Simulation summary

tetragonal O5 W1 Zr1 in I4mm, at 6 GPa
functional: PET-OMAD-S (machine-learned potential)
cell volume per atom: 18.6 Å3/atom

trigonal Al2 As3 Ga1 in P3m1
functional: PET-OMAD-S (machine-learned potential)
cell volume per atom: 22.9 Å3/atom

orthorhombic Se4 Ta1 W1 in Pmmn
functional: PBE+D3(BJ)
cell volume per atom: 20.6 Å3/atom

trigonal Pt1 Sb2 Zn1 in P-3m1
functional: SevenNet-0 (machine-learned potential)
cell volume per atom: 22.3 Å3/atom

gamma titanium aluminide, at 6 GPa
functional: PET-OMAD-S (machine-learned potential)
cell volume per atom: 15.0 Å3/atom

Ba3TaTi2O9 in Cmmm, -1% uniaxial strain along [001]
functional: SevenNet-l3i5 (machine-learned potential)
cell volume per atom: 13.5 Å3/atom

tetragonal pentamolybdenum trisilicide in I4/mcm
functional: PET-OMat-S (machine-learned potential)
cell volume per atom: 14.6 Å3/atom
experiment: volume 14.17 Å³/atom (diffraction)

cubic Ca6 O8 Zr1 in Fm-3m
functional: SevenNet-0 (machine-learned potential)
cell volume per atom: 14.9 Å3/atom

monoclinic zinc tungstate in P2/c
functional: rVV10
cell volume per atom: 11.4 Å3/atom
experiment: volume 11.07 Å³/atom (293 K, diffraction)

monoclinic Nb1 O5 Ta1 in P2/m, at 20 GPa
functional: DFT (PBEsol)
cell volume per atom: 11.2 Å3/atom

tetragonal Co1 Fe6 Ni2 Pd1 in P4mm, -1.5% uniaxial strain along [100]
functional: PET-OMat-S (machine-learned potential)
cell volume per atom: 11.9 Å3/atom

monoclinic La2 O9 Ta2 in C2/m
functional: DFT (PBE)
cell volume per atom: 15.0 Å3/atom

monoclinic Hf2 S1 Se2 Te1 in Cm, +2.4% uniaxial strain along [001]
functional: PBE+D3(BJ)
cell volume per atom: 25.4 Å3/atom

tetragonal Ba1 Pb2 S6 Sr1 in I-42m
functional: SevenNet-l3i5 (machine-learned potential)
cell volume per atom: 29.4 Å3/atom

cubic Rb3Bi
functional: SevenNet-0 (machine-learned potential)
cell volume per atom: 47.1 Å3/atom

TiNbN2 in C2/m
functional: DFT (LDA)
cell volume per atom: 9.7 Å3/atom

hexagonal Co6 Ge6 Hf1 in P6/mmm, -2.4% uniaxial strain along [1-100]
functional: SevenNet-l3i5 (machine-learned potential)
cell volume per atom: 13.1 Å3/atom

BaPbO3 in Imma, +2.4% biaxial strain in the (001) plane
functional: DFT (PBE)
cell volume per atom: 17.1 Å3/atom
experiment: unstrained BaPbO3 (Imma): volume 15.44 Å³/atom (diffraction)

TaPbSe2 in P-6m2
functional: DFT (PBEsol)
cell volume per atom: 23.7 Å3/atom
experiment: volume 23.96 Å³/atom (diffraction)

wurtzite gallium phosphide in P6_3mc, +1.5% biaxial strain in the (0001) plane
functional: PBE+D3
cell volume per atom: 21.4 Å3/atom
experiment: unstrained GaP (F-43m): volume 20.24 Å³/atom (diffraction)

orthorhombic Fe3 Pt2 Re3 in Amm2
functional: MACE-MPA-0 (machine-learned potential)
cell volume per atom: 13.8 Å3/atom

rhombohedral Cd2 Cr1 Ni1 Pt2 in R3m
functional: PET-OMat-S (machine-learned potential)
remark: not the ground state
cell volume per atom: 19.9 Å3/atom

AuGaS2 in P-6m2
functional: DFT (LDA)
cell volume per atom: 21.0 Å3/atom

Ti2HfCN2 in Imm2, +0.5% uniaxial strain along [100]
functional: DFT (PBEsol)
cell volume per atom: 10.3 Å3/atom